compound & symmetry & theory & average volume per atom [Å^3/atom] & measured \\
\hline
Ti3AlC2 MAX phase & - & DFT-PBEsol & 12.4 & - \\
NiTe & R-3m & r2SCAN+rVV10 & 19.7 & NiTe (P63/mmc): volume 18.45 Å³/atom (diffraction) \\
Mg2Pd & Fd-3m, no. 227 & DFT (r2SCAN) & 18.1 & - \\
Hf4GeC2 & Cmcm, no. 63 & r2SCAN+rVV10 & 15.5 & - \\
Ti5In2O2 & Imma, no. 74 & DFT (r2SCAN) & 15.9 & - \\
HoCoSi & P4/nmm, no. 129 & revTPSS & 16.6 & - \\
KCrO2 & R-3m, no. 166 & r2SCAN+U & 12.0 & volume 11.97 Å³/atom (diffraction) \\
CaNb2O4 & Pbcn, no. 60 & hybrid DFT (HSE06) & 12.5 & CaNb2O4 (Pbcm): volume 12.55 Å³/atom (diffraction) \\
Mn4Co3 & R-3 & DFT (r2SCAN) & 11.9 & - \\
Bi8CuSi7O28 & P1, no. 1 & DFT (r2SCAN) & 13.6 & - \\
Ta3Ga2N & P4_132, no. 213 & r2SCAN+rVV10 & 14.1 & - \\
hcp Cd & P63/mmc & DFT (r2SCAN) & 22.1 & volume 21.59 Å³/atom (diffraction) \\